First-principles data

At the SevenNet-0+D3(BJ) (machine-learned potential) level, Al$_2$Se$_5$ in C2/m (uniaxial strain ε = -2% along [010]) shows an energy relative to the unstrained cell of 2.241 meV/atom and a uniaxial stress, positive in tension of -1.444 GPa. According to DD-r²SCANH, ScGaN2 in Cm (-1% uniaxial strain along [010]) has a computed smallest direct gap of 3.468 eV. According to WC, InAlAsSb in P-4m2 (remark: doubtful: the gap is so narrow that the bands may be crossed or inverted) has a computed band gap of 0.1 eV. At the HISS+SOC level, Cd$_5$ZnSeS$_3$Te$_2$ in Cm (ε$_{biax}$ = -3% in the (010) plane) shows a computed smallest direct gap of 1.792 eV, an energy relative to the unstrained cell of 12.83 meV/atom and a mean in-plane stress, positive in tension of -2.397 GPa. According to rVV10, B1 VC (+2.25% shear, axes [110] and [001]) has a density of states within about 0.2 eV of the Fermi level of 0.594 states/eV per atom, a mean Fermi velocity of 4.469 10⁵ m/s, an energy relative to the unstrained cell of 2.613 meV/atom and a shear stress of 4.107 GPa. According to r²SCAN+rVV10, SnIn$_4$Se$_7$ in P$\bar{3}$m1 has a formation energy of -0.6 eV per atom. According to DFT (r2SCAN), Li2BaSrSb2 in P-3m1 has a formation energy of -1.1 eV per atom. According to MACE-MPA-0 (machine-learned potential), ordered SnSe$_{0.5}$S$_{1.5}$ in R$\bar{3}$m has an energy of mixing from SnS2 and SnSe2 in the Fd-3m structure of 2.238 meV/atom. At the MACE-MPA-0 (machine-learned potential) level, CdSb$_2$ in I4$_1$22 (ε$_{biax}$ = +0.75% in the (110) plane) shows a volume of 34 Å³ per atom. According to PBEsol+DMFT, MoV$_2$S$_6$ in R$\bar{3}$ (same cell size and shape as MoSn$_2$S$_6$) has a largest lasting moment of a d shell in the paramagnet of 1.976 μB and a largest instantaneous moment of a d shell of 2.504 μB. At the EAM (force field) level, Ti$_3$MoAl$_2$ in P$\bar{3}$m1 shows a shear modulus (Hill average) of 30.74 GPa, a Young's modulus (Hill average) of 83.92 GPa, an elastic constant C11 of 165.7 GPa, an elastic constant C12 of 79.55 GPa, an elastic constant C13 of 64.60 GPa and an elastic constant C33 of 184.4 GPa. According to PET-OMat-S (machine-learned potential), CsBiS2 in R-3m has a formation energy of -0.8 eV per atom. According to DFT-PBEsol, NbCrN in P4/nmm (-2% uniaxial strain along [001]) has a lowest optical phonon at the zone centre (negative if imaginary) of 138.3 cm⁻¹. According to DFT (r2SCAN), Rh2Cu3 in R-3m (+0.5% biaxial strain in the (0001) plane) has a volume of 13 Å³ per atom. At the SevenNet-l3i5 (machine-learned potential) level, Ti$_5$VAl$_2$C$_4$ in P3m1 shows an elastic constant C44 of 70.14 GPa, a Poisson's ratio (Hill average) of 0.266, a longitudinal speed of sound in a polycrystal of 7.721 km/s, a transverse speed of sound in a polycrystal of 4.359 km/s and an elastic Debye temperature of 622.1 K. According to DFT (r2SCAN), LiLa$_2$AuO$_2$Te$_2$ in P$\bar{4}$m2 (ε$_{biax}$ = +1.5% in the (001) plane, all other strains zero) has a lowest optical phonon at the zone centre (negative if imaginary) of 26.56 cm⁻¹, a mean electronic relative permittivity of 7.624 and a long-wavelength refractive index (mean over directions) of 2.761. At the r²SCAN+rVV10 level, Fe$_2$CuPt in P4/mmm shows a net magnetic moment of 1.6 μB per atom. According to hybrid DFT (HSE06), Ti$_6$Sc$_2$O in P$\bar{3}$m1 has a density of states within about 0.2 eV of the Fermi level of 0.461 states/eV per atom. According to DD-RSH-CAM, ZnCdI4 in P2221 has a computed smallest direct gap of 4.540 eV. According to hybrid DFT (HSE06), ScSbSe3 in P21/m has a computed band gap of 1.1 eV. At the DFT (r2SCAN) level, ordered In$_{0.75}$Ga$_{0.25}$P$_{0.75}$Sb$_{0.25}$ in R3m (uniaxial strain ε = -1.5% along [1$\bar{1}$00]) shows a volume of 26 Å³ per atom. According to rVV10, ordered Hf$_{0.5}$Ti$_{0.5}$SeTe in Pm has a volume of 27 Å³ per atom. At the hybrid DFT (HSE06) level, ordered Ta$_4$CoSi$_{0.5}$Ge$_{0.5}$ in P422 shows a computed band gap of 0.0 eV. According to DFT (r2SCAN), BaScNi2Si2 in P4mm has a computed band gap of 0.0 eV. At the DFT (r2SCAN) level, Pt2 Rh1 Sc1 in P4/mmm (-2% axial strain in the [100] direction) shows a density of states within about 0.2 eV of the Fermi level of 0.795 states/eV per atom, a mean Fermi velocity of 4.506 10⁵ m/s, an energy relative to the unstrained cell of 4.096 meV/atom and a uniaxial stress, positive in tension of -4.152 GPa. At the MACE-MPA-0 (machine-learned potential) level, CaBePH in P3m1 (remark: without LO-TO splitting) shows a highest zone-center phonon frequency of 1372 cm⁻¹. At the vdW-DF2 level, Ti$_2$ZnGa$_3$ in R$\bar{3}$m shows a volume of 17 Å³ per atom. According to r²SCAN+SOC, CaYZn in I4mm has a computed band gap of 0.0 eV. According to DFT-PBEsol, α-GeTe in R3m has a lowest optical phonon at the zone centre (negative if imaginary) of 79.66 cm⁻¹, a mean lattice thermal conductivity at 300 K of 3.997 W/(m K), a lattice thermal conductivity across the c axis at 300 K of 4.356 W/(m K), a lattice thermal conductivity along the c axis at 300 K of 3.278 W/(m K) and a mean lattice thermal conductivity at 300 K with a single isotope of each element of 4.087 W/(m K). Experiment gives GeTe (R3m) a thermal conductivity of 3.37 W/(m K) (rhombohedral, polycrystal, 7.8e+20 carriers per cm³, 298 K, lattice part), a thermal conductivity of 1.75 W/(m K) (polycrystal, 295 K, less the electrons' part, laser flash) and a thermal conductivity of 8 W/(m K) (300 K). At the hybrid DFT (HSE06) level, RbScF$_2$BrCl in I4/mmm shows a longitudinal speed of sound in a polycrystal of 4.632 km/s, a transverse speed of sound in a polycrystal of 2.542 km/s and an elastic Debye temperature of 290.3 K. At the PET-OMAD-S (machine-learned potential) level, HfTi2Al4 in I4/mmm shows a formation energy of -0.4 eV per atom. At the rigid-ion Morse (force field) level, Sr$_5$MgO$_6$ in C2/m (ε$_{biax}$ = +1% in the (100) plane) shows a volume of 16 Å³ per atom.